[r²SCAN] epsilon-tricopper antimonide: atomic volume = 14.6 Å³/atom
[PBE] tetragonal lithium tungstate (Li2WO4) in I-4, NM calculation: atomic volume = 14.1 Å³/atom [experiment: Li2WO4 (C2/c): volume 10.36 Å³/atom (diffraction)]
[r²SCAN] hexagonal LuLiSi in P-62m: atomic volume = 18.7 Å³/atom
[r2SCAN+D4] NbBr2Cl2 in P-1: atomic volume = 28.1 Å³/atom
[r²SCAN] hexagonal PbRhY in P-62m: atomic volume = 21.8 Å³/atom
[r2SCAN+rVV10] tetragonal rubidium perchlorate (RbClO4) in I-4: atomic volume = 15.7 Å³/atom [experiment: RbClO4 (Pnma): volume 16.82 Å³/atom (diffraction)]
[r2SCAN+U] orthorhombic lanthanum cobaltite (LaCoO3) in Pnma: atomic volume = 11.6 Å³/atom [experiment: LaCoO3 (Pm-3m): volume 11.15 Å³/atom (diffraction)]
[PBE] hexagonal potassium dithionate (K2S2O6) in P6_3mc: atomic volume = 18.2 Å³/atom [experiment: K2S2O6 (P321): volume 17.40 Å³/atom (diffraction)]
[PBE] cubic TaBa2TlO6 in Fm-3m: atomic volume = 15.4 Å³/atom
[r²SCAN] hexagonal SnAl2Pt2 in P6_3/mmc: atomic volume = 18.4 Å³/atom
[r2SCAN+U] tetragonal MnK2Cl5 in I4mm: atomic volume = 29.0 Å³/atom
[r²SCAN] Ca2TiO2S2 in I4/mmm: atomic volume = 16.0 Å³/atom
[r2SCAN+rVV10] trigonal ThSrI6 in P-31c: atomic volume = 45.7 Å³/atom
[r²SCAN] orthorhombic zinc thiochromite (ZnCr2S4) in Imma: atomic volume = 17.9 Å³/atom [experiment: ZnCr2S4 (Fd-3m): volume 17.78 Å³/atom (diffraction)]
[r2SCAN+U] tetragonal Cr5Li4Na6F24 in I4_1/a: atomic volume = 11.2 Å³/atom
[r²SCAN] trigonal Bi4PbIn4 in P3m1: atomic volume = 39.0 Å³/atom
[r²SCAN] tetragonal gadolinium nickel borocarbide (GdNi2B2C) in I4/mmm: atomic volume = 10.9 Å³/atom
[r²SCAN] orthorhombic NiBaAs2 in Cmcm: atomic volume = 26.8 Å³/atom
[r2SCAN+U] tetragonal cuprous ferrite (CuFeO2) in I-42d: atomic volume = 11.7 Å³/atom [experiment: CuFeO2 (R-3m): volume 11.41 Å³/atom (diffraction)]
[r²SCAN] orthorhombic Fe2RbSe3 in Cmcm: atomic volume = 27.1 Å³/atom
[r2SCAN+rVV10] cubic barium stannate: atomic volume = 14.0 Å³/atom [experiment: volume 13.87 Å³/atom (diffraction)]
[HSEsol] CuPt-type In0.5Ga0.5P: atomic volume = 22.4 Å³/atom
[r2SCAN+rVV10] triclinic Hg5Te2Br12 in P1: atomic volume = 33.1 Å³/atom
[r2SCANh] tetragonal lithium zinc thiophosphate (LiZnPS4) in I-4: atomic volume = 21.3 Å³/atom [experiment: volume 20.96 Å³/atom (diffraction)]
[PBE] monoclinic Mn2K3Ge2O8 in C2: atomic volume = 17.4 Å³/atom
[PBEsol] hexagonal BeNi4Y in P6/mmm: atomic volume = 12.5 Å³/atom
[r2SCAN+rVV10] AgBiCu2I6 in C2: atomic volume = 33.4 Å³/atom
[r²SCAN] tetragonal Nb5B2P in I4/mcm: atomic volume = 13.9 Å³/atom
[PBE] tetragonal MnCr5As2 in P-4m2: atomic volume = 11.9 Å³/atom
[r2SCAN+rVV10] rhombohedral B12Bi in R-3m, NM calculation: atomic volume = 9.9 Å³/atom
[PBE] Cs3Bi2Br9 in P-3m1: atomic volume = 42.1 Å³/atom [experiment: volume 38.79 Å³/atom (diffraction)]
[r²SCAN] TcAl6 in Cmcm: atomic volume = 15.9 Å³/atom